DFT results

compound; symmetry; method; result; measured
orthorhombic LiCoO2; Pna2_1, #33; r2SCAN+U fit to orders; "width of the magnon spectrum from mapping the energies of magnetic orders onto a spin model 73 meV; paramagnetic Curie temperature θp by total-energy mapping of magnetic orders -650 K; spin-wave speed c from a spin model fitted to the energies of magnetic orderings 24.7 km/s; molecular-field Néel point (fit to ordered spin states) 570 K"; -
pyrochlore Lu2V2O7; -; r2SCAN+U fit to orders; "width of the magnon spectrum from mapping the energies of magnetic orders onto a spin model 59 meV; paramagnetic Curie temperature θp by total-energy mapping of magnetic orders 86 K; TC^MFA (total-energy mapping) 86 K; spin-wave stiffness constant from a fit to the energies of magnetic configurations 103 meV Å²"; Curie-Weiss temperature = 97.4 K (from the high-temperature magnetic susceptibility, on a powder)
hexagonal GdBrCl; P6_3mc, #186; r2SCAN+rVV10 fit to orders; "width of the magnon spectrum from mapping the energies of magnetic orders onto a spin model 75 meV; paramagnetic Curie temperature θp by total-energy mapping of magnetic orders 729 K; MFA critical temperature from a fit to different magnetic orderings 729 K"; -
triclinic CrV3O7; P-1, #2; r2SCAN+U fit to orders; "width of the magnon spectrum from mapping the energies of magnetic orders onto a spin model 204 meV; paramagnetic Curie temperature θp by total-energy mapping of magnetic orders 142 K; TC^MFA (total-energy mapping) 254 K"; -